DFT results

crystal	symmetry	system	theory	remark	result	expt.
ZnCd6S7	R3m, rhombohedral	-	r²SCAN	-	hole mass (harmonic mean over directions) 0.392 m_e	-
ordered Mo0.375W0.625	Pmm2, orthorhombic	fixed Nb3W5 cell	PBEsol	-	density of states within about 0.2 eV of the Fermi level 0.405 states/eV per atom	-
ordered NaAl0.5Ga0.5S2	I-42m, tetragonal	-	r²SCAN	-	formation energy -1.25 eV per atom	-
Rb2ZnBr4	I4/mmm	-	PBEsol	-	lowest optical phonon at the zone centre (negative if imaginary) 40.15 cm⁻¹	-
TiSn2Se6	C2/m, monoclinic	-	MS-B86bl	doubtful: it includes the strain energy of another functional's geometry	formation energy -0.49 eV per atom	-
As2Se3	P-3m1, trigonal	-	rev-vdW-DF2	-	formation energy -0.13 eV per atom	As2Se3 (P21/c): formation enthalpy = -85.9 kJ/mol (at 298 K, by fluorine combustion calorimetry)
LaCuSb	P63mc	on the lattice of LaPtSb	AM05	-	density of states within about 0.2 eV of the Fermi level 0.795 states/eV per atom	-
HfNb	Fd-3m	-	HSE12s	-	calculated band gap 0.00 eV	HfNb (phase not stated): band gap = 0 eV (a metal, no gap)
KClF2	R-3m, rhombohedral	-	PET-MAD-S 1.6 (machine-learned potential)	-	formation energy -1.81 eV per atom	-
VTa2	P4/nmm, tetragonal	fixed Ta2Mo cell	HSE06	-	calculated band gap 0.00 eV	-
Pb3HgSe3Te	R3m, rhombohedral	external pressure of 8 GPa	PBEsol	-	lowest optical phonon at the zone centre (negative if imaginary) 32.66 cm⁻¹	-
Nb2ScSi	P4/mmm, tetragonal	-	r²SCAN	without LO-TO splitting	highest zone-center phonon frequency 341 cm⁻¹	-
AlGa2Y2N5	R-3m, rhombohedral	-	r²SCAN	-	hole mass (harmonic mean over directions) 0.503 m_e	-
BiTl2YSe4	P2/m, monoclinic	-	HLE16	-	hole mass (harmonic mean over directions) 0.487 m_e	-
scheelite-type YAsO4	I41/a, tetragonal	-	evGW@r²SCAN	-	calculated smallest direct gap 7.793 eV	-
Sc3LuS4F4	I4mm, tetragonal	(110) biaxial strain, ε = +0.75%	r²SCAN	-	volume 14.3 Å³ per atom	-
CuBaAs	P-6m2, hexagonal	-	r²SCAN-L	-	volume 25.1 Å³ per atom	-
AuNiCo4	P4/mmm, tetragonal	-	MACE-MPA-0 (machine-learned potential)	-	elastic constant C44 102.0 GPa; Poisson's ratio (Hill average) 0.311; longitudinal speed of sound in a polycrystal 5.104 km/s; transverse speed of sound in a polycrystal 2.674 km/s; elastic Debye temperature 385.6 K	-
InSnAu2Sb	P3m1, trigonal	-	rVV10	-	density of states within about 0.2 eV of the Fermi level 0.456 states/eV per atom	-
Sb2O2S	P21/m, monoclinic	-	r²SCAN+D4	-	hole mass (harmonic mean over directions) 0.811 m_e	-
VZrHf2N4	P4mm, tetragonal	-	PBEsol	not the ground state	net magnetic moment 0.14 μB per atom	-
IrBaGe3	I4mm, tetragonal	-	PBEsol	-	formation energy -0.58 eV per atom	-
KRbH2F4	I422	-	PET-MAD-S 1.6 (machine-learned potential)	without LO-TO splitting	highest zone-center phonon frequency 1509 cm⁻¹	-
InAl3Sb4	Cm	-	HSE06	-	formation energy -0.27 eV per atom	-